According to SevenNet-l3i5 (machine-learned potential), Au4 Mn1 Zr1 (C2/m) has a lowest zone-center optical phonon frequency (negative if imaginary) of 57.54 cm⁻¹.
At the rVV10 level, B2 O9 S2 (C2) (remark: without LO-TO splitting) shows a top zone-centre optical mode of 1362 cm⁻¹.
At the r²SCAN level, Heusler Co2MnGa (Fm-3m) (uniaxially strained by +1.6% along [110], zero transverse strain) shows a lowest zone-center optical phonon frequency (negative if imaginary) of 212.0 cm⁻¹.
According to WC, Sr2ZnSe2F2 (P-4m2) (remark: doubtful) has a directional harmonic mean hole mass ⟨1/mh*⟩⁻¹ of 0.695 m0.
At the HSE06 level, Ag1 Te2 Y1 (P2_12_12_1) shows a calculated band gap of 1.31 eV.
At the r²SCAN level, LuScIn (P4/nmm) (on the lattice of LaScIn) shows a ρλ along the c-axis of 21.58 10⁻¹⁶ Ω m².
At the LDA+U level, NiCN2 (P-6m2) (at 8 GPa) shows a net spin moment of 0.00 μB per atom.
According to HSE06, zinc blende calcia has a calculated Eg (direct) of 5.356 eV. When CaO (Fm-3m) is measured, the smallest direct gap is 7.08 eV (assigned to Γ though others put the least direct gap at X, at an unstated temperature).